- Sr3Hg3As2P (P-6): PBE+SOC (remark: doubtful: it includes the strain energy of another functional's geometry) ΔEf -0.8 eV atom⁻¹
- LaPbSc (I4/mmm, #139): r2SCAN C33 115.6 GPa, C44 19.98 GPa
- Cd5Zn5S2Te8 (Cm), +2% biaxial strain in the (100) plane: PBEsol largest Cd–ligand distance in the first coordination shell 2.800 Å, strain along the (100) plane normal -1.432 %
- ordered Ge1.5Si1.5N4 (Pm, #6), under biaxial strain of +3% in the (100) plane, other dimensions fixed: HSE06@PBE calculated band-gap energy 3.7 eV
- O6Pb2TiZr (P4mm, #99), -3% uniaxial strain parallel to [110]: SCAN (remark: doubtful: it relaxed to a cell whose proportions differ from the given one's by over 8%) calculated band-gap energy 2.0 eV
- MoRu (P-6m2, #187), ε_biax = +1.6% in the (0001) plane: PBEsol V/N 15 Å³/atom
- alpha-N4Si3 (P31c, #159), +1.5% uniaxial strain parallel to [1-100]: GFN1-xTB (tight binding) (remark: doubtful) harmonic mean of the directional hole effective masses 2.364 m0
- AlGa2N4Y (P-42m, #111): PET-MAD-S 1.6 (machine-learned potential) C44 93.65 GPa
- hcp Al (P63/mmc, #194): PBEsol Debye temperature from elastic wave velocities 367.4 K; vs expt.: Al (Fm-3m): Debye temperature = 398 K (representative value)
- PbZrO3 (Amm2), -3% biaxial strain in the (001) plane, other dimensions held: PET-OMat-S (machine-learned potential) energy relative to the unstrained structure 28.63 meV per atom, average of the two in-plane principal stresses (tension taken as positive) -10.88 GPa
- Bi2Y (Cmce, #64): PBEsol theoretical density 9.591 g/cc, mean nearest-neighbour (NN) spacing 3.139 Å, cell length a 6.395 Å, lattice parameter b 6.275 Å, unit-cell parameter c 17.50 Å, d_avg (Bi site to first-shell neighbours) 3.469 Å
- AuB2CoEr (I-4m2, #119): PBEsol V/N 12 Å³/atom
- BiVS4 (P-6m2), no spin: MS2 (remark: doubtful) average DOS within approximately ±0.4 eV of the Fermi level 0.678 states/eV per atom
- MgMnZnN3 (Cc), +2.4% biaxial strain in the (100) plane: PBE V/N 12 Å³/atom
- NbTe4W (P-6m2, #187): rev-vdW-DF2 cell length a 3.601 Å, unit-cell parameter c 13.89 Å, theoretical density 8.382 g/cc, mean nearest-neighbour (NN) spacing 2.770 Å, min. Te–1NN distance 2.748 Å, largest Te–ligand distance in the first coordination shell 2.793 Å
- Ga2LaMn3 (P6/mmm, #191): PBE cell length a 9.260 Å, unit-cell parameter c 4.219 Å
- MgCd3S4 (R3m), +1.6% uniaxial strain along [0001]: PBEsol V/N 24 Å³/atom
- FeCoPt (I4mm), on the lattice of FeCoNi: LDA average DOS within approximately ±0.2 eV of the Fermi level 1.663 states/eV per atom, average electron speed at the Fermi level 2.711 10⁵ m/s, spin polarisation of the electronic states near the Fermi level 24.23 %, maximum atom-resolved spin moment 1.791 μ_B
- Ta3Ge4Si2 (C2), +0.75% shear strain between [010] and [001]: rev-vdW-DF2 calculated band-gap energy 0.0 eV
- O6SnSr2Zr (Fm-3m, #225): r2SCAN conduction-band effective mass 0.38 m0
- Nb2O8ScY (P1, #1), under uniaxial strain of -1.5% in the [010] direction, other dimensions fixed: GW (G0W0 from PBEsol) calculated lowest direct bandgap 4.371 eV
- MoN3NbZr (P21/m, #11), -1% uniaxial strain parallel to [001]: MACE-MPA-0 (machine-learned potential) (remark: doubtful: it relaxed to a cell whose proportions differ from the given one's by over 8%) V/N 11 Å³/atom
- Ni2SbW (Fm-3m, #225): r2SCAN (remark: doubtful: it includes the strain energy of another functional's geometry) ΔEf 0.4 eV atom⁻¹
- ordered Cs0.6Na0.4Br (I4/mmm, #139): PBE calculated lowest direct bandgap 3.621 eV
- BP (P-6m2): GFN1-xTB (tight binding) (remark: without LO-TO splitting) maximum zone-center phonon frequency (no LO-TO splitting) 922 cm-1; vs expt.: BP (zinc blende, F-43m): highest zone-centre phonon = 794 cm⁻¹ (300 K, Raman scattering)
- ordered Ta0.25Nb0.75P (Pm, #6): PBE theoretical density 7.031 g/cc, mean nearest-neighbour (NN) spacing 2.452 Å, cell length a 6.384 Å, lattice parameter b 3.337 Å, unit-cell parameter c 6.589 Å, interaxial angle β in the conventional cell 100.9 °
- BiSb5Te6 (P3m1), +0.5% uniaxial strain along [11-20]: PBE+D3(BJ) V/N 32 Å³/atom
- Pb6S5Se (C2/m, #12): TPSS V/N 27 Å³/atom
- MgHf2O5 (Cmcm), -2.4% uniaxial strain along [010], other dimensions held: SevenNet-0 (machine-learned potential) energy relative to the unstrained structure 6.076 meV per atom, tension-positive uniaxial stress -6.030 GPa
- GaO3Sc (R32, #155): PBEsol bulk modulus B0 202 GPa
- ordered Sb2Se0.5Te2.5 (P1, #1), under biaxial strain of +3% in the (100) plane, other dimensions fixed: r²SCAN+D3(BJ) mean nearest-neighbour (NN) spacing 2.942 Å, min. Sb–1NN distance 2.733 Å, largest Sb–ligand distance in the first coordination shell 3.322 Å
- F2OTi (P4/mmm, #123), pressurized to 6 GPa: PBEsol (remark: doubtful) conduction-band effective mass 1.20 m0